Calculated properties

La4SeS3Po2 (Cm); GGA-PBEsol; mean electronic relative permittivity: 8.454; long-wavelength refractive index (mean over directions): 2.908
hexagonal SrPdNi4 (P-6m2); r²SCAN (remark: without LO-TO splitting); highest zone-center phonon frequency: 258 cm-1
tetragonal BaPdGeSi2 (I4mm); PET-OMAD-S (machine-learned potential); bulk modulus: 79 GPa
B2 YZn; r²SCAN; volume: 22.6 Å³/atom; vs measured: volume 22.56 Å³/atom (diffraction)
tetragonal CuAuAgIn (I-4m2), fixed PdAuAgIn cell; HISS; density of states within about 0.2 eV of the Fermi level: 0.223 states/eV per atom; mean Fermi velocity: 16.06 10⁵ m/s
YAlP2 (P3m1); MACE-MPA-0 (machine-learned potential); elastic constant C11: 81.16 GPa; elastic constant C12: 47.78 GPa; elastic constant C13: 47.76 GPa; elastic constant C33: 81.93 GPa; elastic constant C44: -1.87 GPa
trigonal Ni2Pt (P-3m1); HSE; net magnetic moment: 0.82 μB/atom
tetragonal LaRhAsO (P4/nmm); LDA; volume: 17.2 Å³/atom
Mg4HgZnO6 (P-3m1); AM05; mean electron effective mass: 0.37 m_e
defect chalcopyrite CdGa2Se4; HSE; theoretical band gap: 2.40 eV; vs measured: band gap 2.43 eV (defect chalcopyrite, 298 K)
hexagonal VSe (P63/mmc), uniaxial strain ε = -2% along [0001]; GGA-PBEsol (remark: not the ground state); density of states within about 0.2 eV of the Fermi level: 0.873 states/eV per atom; mean Fermi velocity: 2.280 10⁵ m/s; spin polarisation near the Fermi level: 38.39 %; largest spin moment on one atom: 1.797 μB; energy relative to the unstrained cell: 1.241 meV/atom; uniaxial stress, positive in tension: -1.684 GPa
LuAl3O6 (R3); r2SCAN+D3(BJ)-ATM; mean electronic relative permittivity: 3.447; long-wavelength refractive index (mean over directions): 1.857; birefringence (extraordinary less ordinary index): -0.034